CuBr (space group P63mc) by GFN1-xTB (tight binding) => electron effective mass 0.32 m_e [expt.: CuBr (cubic (Td), F-43m): electron mass = 0.25 m_e (single crystal)]
L12 ScPd3 (space group Pm-3m) by SevenNet-0 (machine-learned potential) => average volume per atom 16.2 Å³/atom [expt.: volume = 15.50 Å³/atom (diffraction)]
CaF2 (space group Fm-3m), at 4 GPa by DFT (PBEsol) => Hill-averaged Poisson ratio 0.308, polycrystalline longitudinal elastic wave velocity vl 6.990 km s⁻¹, transverse acoustic velocity vT in polycrystalline form 3.680 km s⁻¹, Debye characteristic temperature from elastic data 524.9 K [expt.: CaF2 (Fm-3m) at ambient pressure: Poisson's ratio = 0.28 (polycrystal, hot forged), Debye temperature = 508 K (calorimetric, low-temperature heat capacity); CaF2 (fluorite, Fm-3m) at ambient pressure: longitudinal speed of sound = 6.674 km/s (295.5 K, Hill average of single-crystal constants, pulse ultrasonic), transverse speed of sound = 3.664 km/s (298 K, Hill average of single-crystal constants, pulse ultrasonic)]
2H-silicon by PET-OMAD-S (machine-learned potential) => average volume per atom 20.0 Å³/atom [expt.: Si (Fd-3m): volume = 20.02 Å³/atom (diffraction)]